First-principles data

We ran PBE on CuNiF$_{7}$ (No. 2) and found that its net magnetic moment μ is 0.00 Bohr magnetons per atom. We ran r2SCAN on ordered In$_{0.5}$Al$_{1.5}$O$_{3}$ (No. 8) and found that its enthalpy of formation is -2.87 eV/atom. We ran r2SCAN+rVV10 on ScSi$_{2}$O$_{5}$(OH) (No. 2) and found that its mean atomic volume is 11.6 Å³ per atom. When LaEu$_{2}$Pd$_{4}$As$_{4}$ (No. 47) is calculated with r2SCAN, the enthalpy of formation is -1.09 eV/atom. When Sr$_{2}$EuSnS$_{4}$ (No. 65) is calculated with HSE06, the computed lowest direct bandgap is 1.91 eV. We ran r2SCAN+rVV10 on Li$_{3}$LaCrN$_{3}$ (No. 148) and found that its mean atomic volume is 11.1 Å³ per atom. We ran PBE on Mg$_{3}$W$_{2}$B$_{10}$ (No. 65) and found that its enthalpy of formation is -0.26 eV/atom. Experimentally, Ti2AlC0.5N0.5 (alloy, P63/mmc) has a bulk modulus of 152 GPa (300 K, resonant ultrasound spectroscopy). We ran r2SCAN on Ti$_{4}$Al$_{2}$CN (No. 164) and found that its bulk modulus B$_{0}$ is 155 GPa. When sodium trifluorostannate (No. 160) is calculated with r2SCAN, the net magnetic moment μ is 0.00 Bohr magnetons per atom. We ran r2SCAN on Ba$_{2}$InPaO$_{6}$ (No. 225) and found that its ρ$_{calc}$ is 7.39 g/cm³ and its cohesive energy (E$_{coh}$) is 6.13 eV/atom. When Sr$_{2}$MgSb$_{2}$ (No. 72) is calculated with PBE, the mean atomic volume is 34.3 Å³ per atom. When Ho2Tl (P63/mmc) is calculated with PBE (remark: 4f moments left out), the net magnetic moment μ is 0.14 Bohr magnetons per atom. When cesium gadolinium sulfate (No. 155) is calculated with r2SCAN, the net magnetic moment μ is 0.58 Bohr magnetons per atom. When FePO4 (C222) is calculated with r2SCAN, the net magnetic moment μ is 0.00 Bohr magnetons per atom. We ran r2SCAN+rVV10 on Rb$_{3}$Mg$_{2}$HgBi$_{3}$ (No. 67) and found that its ρ$_{calc}$ is 5.62 g/cm³, its formation energy ΔE$_{cp}$ relative to the most competing phases is 38 meV per atom and its cohesive energy (E$_{coh}$) is 2.11 eV/atom. We ran r2SCAN on Ba$_{2}$CoF$_{6}$ (No. 139) and found that its enthalpy of formation is -3.54 eV/atom. We ran r2SCAN+U on Mn$_{2}$GeRuO$_{6}$ (No. 146) and found that its enthalpy of formation is -1.77 eV/atom. We ran r2SCAN on BaV$_{2}$H$_{6}$ (No. 191) and found that its net magnetic moment μ is 0.00 Bohr magnetons per atom. When Fe2AuF3 (I-4m2) is calculated with r2SCAN+U, the spin polarisation of the current along its most favourable direction is 0.0 %, the maximum altermagnetic spin splitting is 0.00 eV, the mean altermagnetic band splitting is 0.000 eV and the stabilization energy of the best altermagnetic state over the best non-altermagnetic state is -19.0 meV per magnetic atom. We ran r2SCAN on Mg$_{3}$Co$_{5}$Ni$_{4}$B$_{6}$ (No. 3) and found that its modulus of elasticity in shear is 94 GPa and its Young modulus is 244 GPa. We ran r2SCAN linear response on NiPtO$_{2}$ (No. 166) (transition: Curie) and found that its θ$_{CW}$ (linear response) is 496 K, its magnon bandwidth from linear-response theory is 346 meV and its linear-response spin-wave stiffness constant is 709 meV Å². When GdYO$_{3}$ (No. 156) is calculated with r2SCAN, the mean atomic volume is 13.9 Å³ per atom. When NaCuSc$_{2}$S$_{4}$ (No. 160) is calculated with HSE06, the computed bandgap is 1.92 eV. We ran r2SCAN on TiCuAl (No. 194) and found that its computed bandgap is 0.00 eV. When Li$_{2}$SrMg(PO$_{4}$)$_{2}$ (No. 147) is calculated with r2SCAN, the mean atomic volume is 10.6 Å³ per atom. We ran G0W0@r2SCAN on cubic Ba2CrO6Ru (Fm-3m, no. 225) (start: r²SCAN) and found that its G0W0 quasiparticle band gap (r2SCAN starting point) is 1.35 eV, its smallest same-spin direct gap from G0W0 on top of r²SCAN is 1.42 eV, its energy separation between spin-up and spin-down conduction band edges from one-shot GW on r2SCAN is 1.02 eV and its spin splitting ΔE$_{VBM}$ (G₀W₀/r²SCAN) is 0.36 eV. We ran r2SCAN on PbGeS$_{3}$ (No. 64) and found that its net magnetic moment μ is 0.00 Bohr magnetons per atom. When Cu$_{3}$Mo$_{2}$Cl$_{9}$ (No. 8) is calculated with r2SCAN, the ρ$_{calc}$ is 3.78 g/cm³, the formation energy ΔE$_{cp}$ relative to the most competing phases is 40 meV per atom and the cohesive energy (E$_{coh}$) is 3.39 eV/atom. When Sc$_{3}$Pd$_{2}$Pt$_{4}$Ga$_{3}$ (No. 164) (no spin) is calculated with PBE, the mean atomic volume is 16.4 Å³ per atom. When Ni$_{2}$Mn$_{3}$O$_{6}$ (No. 5) is calculated with r2SCAN+U, the net magnetic moment μ is 0.00 Bohr magnetons per atom. We ran r2SCAN+D4 on SbCl$_{5}$·H$_{2}$O (No. 1) and found that its ρ$_{calc}$ is 2.45 g/cm³. We ran r2SCAN on a (010)-oriented CuGe$_{2}$P$_{3}$ surface (No. 9) and found that its vacuum work function is 4.90 eV.